compound & space group & case & theory & remark & calculated band-gap energy [eV] & experimental value \\
\hline
hexagonal Ru$_3$Ir(11$\bar{2}$0) surface & P$\bar{6}$m2, #187 & d$_{slab}$ = 6.7 Å & HSE06 & - & 0.00 & - \\
NaN3 & R-3m & (10-10) surface, 7.4 Å film & rev-vdW-DF2 & - & 0.96 & - \\
orthorhombic La$_2$AgAuGa$_4$ & Amm2, #38 & - & r²SCAN & - & 0.00 & - \\
trigonal MgCd$_2$ZnSe$_4$(11$\bar{2}$0) surface & P3m1, #156 & d$_{slab}$ = 8.4 Å & PBEsol & - & 1.91 & - \\
tetragonal NbMoN(101) surface & P4/nmm, #129 & d$_{slab}$ = 11.4 Å & MVS & - & 0.00 & - \\
Fe3Pd5 & P4/mmm & - & HSEsol & - & 0.00 & - \\
AuAg$_4$ & - & (001) slab, around 10 Å thick, {100} surface in the parent cubic setting, substitutional Cu on the outermost Ag sites & r²SCAN & - & 0.00 & - \\
rhombohedral InGaF$_6$(11$\bar{2}$0) surface & R$\bar{3}$, #148 & d$_{slab}$ = 10.3 Å & HISS & - & 6.83 & - \\
ThSi2-type YSi$_2$(110) surface & - & d$_{slab}$ = 13.8 Å & PBEsol & - & 0.00 & bulk YSi2 (phase not stated): band gap 0 eV (metallic, no gap) \\
tetragonal NbGeAs & P4/nmm, #129 & - & r2SCAN+D3(BJ) & - & 0.00 & - \\
orthorhombic Ti$_2$VO$_6$(100) surface & Pnnm, #58 & d$_{slab}$ = 7.0 Å & HSE12s & - & 3.20 & - \\
orthorhombic NiSn$_4$Sb$_5$ & Fmmm, #69 & - & HSE06 & - & 0.00 & - \\
TaWMo2 & Immm & (010) surface, 9.0 Å film & HSE06 & - & 0.00 & - \\
TaCo3 & P63/mmc & (0001) surface, 6.2 Å film & HSE03 & - & 0.00 & - \\
tetragonal Rb$_4$SSe(101) surface & P4/mmm, #123 & d$_{slab}$ = 13.5 Å & HSE06 & - & 2.53 & - \\
CaMnSb2 & P4/nmm & (100) surface, 8.6 Å film & PBEsol & not the ground state & 0.00 & - \\
monoclinic HfSnS$_4$ & P2$_1$/m, #11 & - & HSE12 & - & 2.40 & - \\
cubic Pd$_6$Ag$_2$B & Fm$\bar{3}$m, #225 & - & HSE12s & - & 0.00 & - \\
triclinic Pb$_2$AuI$_7$(100) surface & P$\bar{1}$, #2 & d$_{slab}$ = 17.3 Å & HISS & - & 1.78 & - \\
tetragonal Li$_2$MgTiO$_4$(100) surface & I$\bar{4}$m2, #119 & d$_{slab}$ = 8.1 Å & HSEsol & - & 4.84 & - \\
Ir$_4$Co & - & (0001) slab, slab thickness ca. 11 Å, Miller indices {111} referred to the underlying cubic lattice & PBEsol+DMFT & - & 0.00 & - \\
rhombohedral ScPt$_3$Ga$_3$ & R$\bar{3}$, #148 & - & HISS & - & 0.00 & - \\
monoclinic Mg$_2$ZnCdSSe$_3$ & Cm, #8 & - & MS1 & - & 2.06 & - \\
Sr3Ti2O6 & I4/mmm & (101) surface, 11.5 Å film & r2SCAN+SOC & - & 0.00 & - \\
tetragonal B$_3$N$_2$P(100) surface & I$\bar{4}$m2, #119 & d$_{slab}$ = 8.3 Å & TASK & - & 0.64 & - \\
Pd$_2$Ga$_2$Al & - & (10$\bar{1}$0) slab, ~11 Å thick, indexed on the ordered crystal's axes, outermost Ga replaced by Sn & PBEsol & - & 0.00 & - \\
orthorhombic FeCo$_4$Pt$_5$ & Pmmm, #47 & - & r²SCAN & - & 0.00 & - \\
triclinic KRbSe$_2$O$_8$F$_2$ & P1, #1 & - & PBEsol & - & 2.96 & - \\
CsBr & P63/mmc & (11-20) surface, 12.4 Å film & HSE12 & - & 4.98 & bulk CsBr (Pm-3m): band gap 7.3 eV \\
monoclinic AlB$_7$N$_4$P$_4$ & Cm, #8 & two-dimensional (2D) nanosheet, 2-layer & r2SCAN+D4 & - & 0.00 & - \\
rhombohedral NaLi$_4$NBr$_2$ & R$\bar{3}$m, #166 & - & r2SCAN+D3(BJ)-ATM & - & 2.12 & - \\
orthorhombic InGaSSe & Pmn2$_1$, #31 & - & HSE06 & - & 1.89 & - \\